DFT results

Crystal & Symmetry & Case & measured & Method & Remark & Result \\
\hline
AlB3N4 & Imm2, No. 44 & at 1.5 GPa & - & GFN1-xTB (tight binding) & doubtful: it relaxed to a cell whose proportions differ from the given one's by over 8% & volume 10.6 A^3/atom \\
RbBiO2 & R-3m & - & - & PBE+D3(BJ) & without LO-TO splitting & highest optical phonon frequency at Γ 384 cm-1 \\
ZrTiSn2S8 & - & free-standing 2D crystal & - & PBE & - & calculated band gap 0.19 eV \\
Li2TaNbO6 & C2 & +3% uniaxial strain along [001] & - & PBEsol & - & distance from O to its farthest first-shell neighbor 2.140 Å; mean lateral strain ε_lat 0.060 % \\
Ge2C3 & R3m & -3% biaxial strain in the (0001) plane, other dimensions held & - & GFN1-xTB (tight binding) & - & electronic density of states near the Fermi level (within about 0.2 eV) 0.173 states/eV per atom; strain-induced change in total energy 29.89 meV per atom; average in-plane normal stress (+ tensile, − compressive) -15.16 GPa \\
YB6 & Pm-3m, No. 221 & on the lattice of LaB6 & - & PET-MAD-S 1.6 (machine-learned potential) & without LO-TO splitting & highest optical phonon frequency at Γ 1233 cm-1 \\
pyrochlore Cd2Ta2O7 & - & - & volume = 12.71 Å³/atom (diffraction) & PET-OMat-S+D3(BJ) (machine-learned potential) & - & volume 13.0 A^3/atom \\
yuanjiangite (AuSn) & - & - & volume = 22.35 Å³/atom (diffraction) & PBE & - & volume 23.9 A^3/atom \\